Experimentally, W (Im-3m) has a volume of 15.85 Å³/atom (diffraction). When wolfram in #229 is calculated with DFT (PBE), the mean atomic volume is 16 Å3/atom.
When MgHgZnTe3 in P3m1 (P3m1 order with 50% unlike pairs) is calculated with DFT (PBEsol), the mean atomic volume is 32 Å3/atom.
We ran PET-OMAD-S (machine-learned potential) on ordered Hf0.25Zr0.5Ti0.25N in #10 and found that its mean atomic volume is 11 Å3/atom.
When Ta2NbTiC3 in R3m (at 10 GPa) is calculated with MACE-MPA-0 (machine-learned potential), the mean atomic volume is 12 Å3/atom.
We ran DFT (PBE) on the titanium tantalum germanide TiTaGe2 in #65 (at 5 GPa) and found that its mean atomic volume is 16 Å3/atom.
We ran PET-OMat-S (machine-learned potential) on SnSi5C6 in #146 (-0.75% uniaxial strain along [1-100]) and found that its mean atomic volume is 11 Å3/atom.
We ran DFT (PBEsol) on 3R-CuYO2 and found that its mean atomic volume is 15 Å3/atom.
We ran DFT (r2SCAN) on ordered Ge0.5Sn0.5S0.5Te0.5 in #123 (at 3 GPa) and found that its mean atomic volume is 25 Å3/atom.
We ran r²SCAN+rVV10 on ordered Ta0.5Nb0.5N in #59 (at 2.5 GPa) and found that its mean atomic volume is 11 Å3/atom.
We ran SCAN on the lead aluminum zirconium oxide PbAl2ZrO6 in #155 and found that its mean atomic volume is 10 Å3/atom.
When the vanadium molybdenum carbide VMoC2 in #166 is calculated with DFT (PBEsol), the mean atomic volume is 9 Å3/atom.
When NbPt3S6Se2 in #10 (-2% biaxial strain in the (100) plane) is calculated with GFN1-xTB (tight binding), the mean atomic volume is 17 Å3/atom.
We ran PET-OMat-S (machine-learned potential) on ordered HgSe0.5Te0.5 in #166 and found that its mean atomic volume is 27 Å3/atom.
When In2CS in #156 is calculated with DFT (PBEsol), the mean atomic volume is 21 Å3/atom.
We ran PET-MAD-S 1.6 (machine-learned potential) on HfZrO4 in Pmn21 (at 2 GPa) and found that its mean atomic volume is 13 Å3/atom.
When the magnesium cadmium zinc oxide Mg2CdZn3O6 in #8 is calculated with revPBE, the mean atomic volume is 13 Å3/atom.
When the niobium titanium silicide NbTiSi4 in #12 is calculated with DFT (PBE), the mean atomic volume is 15 Å3/atom.
We ran PET-OMat-S (machine-learned potential) on the ytterbium zinc sulfide YbZnS2 in #166 (at 2 GPa) (remark: doubtful: it relaxed to a cell whose proportions differ from the given one's by over 8%) and found that its mean atomic volume is 19 Å3/atom.
We ran DFT (LDA) on ordered GaSb0.75As0.25 in #215 (-1% uniaxial strain along [001]) and found that its mean atomic volume is 26 Å3/atom.
When the vanadium niobium tantalum carbide V2Nb3Ta2C7 in #160 (-2% uniaxial strain along [0001]) is calculated with DFT (PBEsol), the mean atomic volume is 10 Å3/atom.
When SrMgSe2 in R-3m (-0.75% biaxial strain in the (0001) plane) is calculated with DFT (PBE), the mean atomic volume is 26 Å3/atom.
When TaNbO5 in Cmmm is calculated with PET-OMAD-S (machine-learned potential), the mean atomic volume is 19 Å3/atom.
When CdSnSeTe in #156 is calculated with DFT (PBE), the mean atomic volume is 35 Å3/atom.
We ran DFT (r2SCAN) on HfSiC2 in #156 and found that its mean atomic volume is 13 Å3/atom.
We ran DFT (PBE) on Pb3STe2 in #139 (-1.2% uniaxial strain along [001]) and found that its mean atomic volume is 33 Å3/atom.
When NiTl4 intermetallic in #229 (at 2 GPa) is calculated with MACE-MPA-0 (machine-learned potential), the mean atomic volume is 26 Å3/atom.
When the niobium tungsten molybdenum sulfide NbW2MoS8 in #156 (-1% biaxial strain in the (0001) plane) is calculated with rev-vdW-DF2, the mean atomic volume is 18 Å3/atom.
When Ru3Co intermetallic in #187 (-2% biaxial strain in the (0001) plane) is calculated with PET-OMat-S (machine-learned potential), the mean atomic volume is 13 Å3/atom.
We ran PBE+D3(BJ) on ordered WSe1.25Te0.75 in #156 and found that its mean atomic volume is 21 Å3/atom.
When AuCuSn2 intermetallic in #156 (+2% uniaxial strain along [0001]) is calculated with DFT (LDA), the mean atomic volume is 20 Å3/atom.
When unstrained MoS2 (R3m) is measured, the volume is 17.68 Å³/atom (diffraction). When 3R-moly disulfide in #160 (+0.8% uniaxial strain along [11-20]) is calculated with PET-OMAD-S+D3(BJ) (machine-learned potential), the mean atomic volume is 16 Å3/atom.
We ran DFT (PBEsol) on Pb2SSe in R-3m and found that its mean atomic volume is 27 Å3/atom.